According to HLE17, trigonal BiTeI in P3m1, No. 156 (lattice parameters and atomic positions from r2SCAN+rVV10) has a calculated smallest valence-to-conduction band separation at the same k-point of 1.63 eV. Experiment gives BiTeI (P-3m1) a band gap of 0.38 eV.

According to PBEsol-1/2, orthorhombic AgIO3 in Pca2_1, No. 29 (lattice parameters and atomic positions from r2SCAN+rVV10) has a calculated smallest valence-to-conduction band separation at the same k-point of 3.76 eV. In the lab, it shows a band gap of 3.4 eV (approximate value).

At the B3LYP level, PbCl2-type SnCl2 (remark: it relaxed far from the starting structure) shows a calculated smallest valence-to-conduction band separation at the same k-point of 4.39 eV. Experiment gives it a band gap of 3.9 eV.

According to DD-r2SCANH with spin-orbit coupling, defect chalcopyrite HgGa2S4 in I-4 (on the r2SCAN structure) has a calculated smallest valence-to-conduction band separation at the same k-point of 3.01 eV. In experiments on it, the smallest direct gap is 2.85 eV (single crystal, 300 K, approximate, onset of direct transitions, Schottky barrier photosensitivity spectrum).

At the QSGW level, B6P in R-3m (on the r2SCAN structure) shows a calculated smallest valence-to-conduction band separation at the same k-point of 3.99 eV.

According to QSGW, Rb2AgVS4 in Fddd (on the r2SCAN+rVV10 structure) has a calculated smallest valence-to-conduction band separation at the same k-point of 3.14 eV.

At the G0W0@PBE level, monoclinic CdP4 in P2_1/c, No. 14 (at the r²SCAN equilibrium geometry) shows a calculated smallest valence-to-conduction band separation at the same k-point of 1.08 eV. Experiment gives it a band gap of 1.15 eV (monoclinic, polycrystal, thermal gap from electrical measurements, resistivity and Hall constant).

At the r2SCAN0 level, Sr2YNbO6 in P21/c shows a calculated smallest valence-to-conduction band separation at the same k-point of 6.10 eV. Experimentally, it has a band gap of 3.9 eV (powder, diffuse reflectance).

According to LAK, Pb7Bi4Se13 in C2/m (on the r2SCAN+rVV10 structure) has a calculated smallest valence-to-conduction band separation at the same k-point of 1.11 eV. Experimentally, it has a band gap of 0.29 eV (monoclinic).

At the r2SCAN0 level, rock-salt BaTe in Fm-3m shows a calculated smallest valence-to-conduction band separation at the same k-point of 3.62 eV.

At the PBE0 level, orthorhombic KY(TeO3)2 in Pnma, No. 62 shows a calculated smallest valence-to-conduction band separation at the same k-point of 5.15 eV.

According to r2SCANh, cubic SiB6 has a calculated smallest valence-to-conduction band separation at the same k-point of 1.20 eV. Measurements on SiB6 (Pnnm) find a band gap of 0.5 eV (approximate).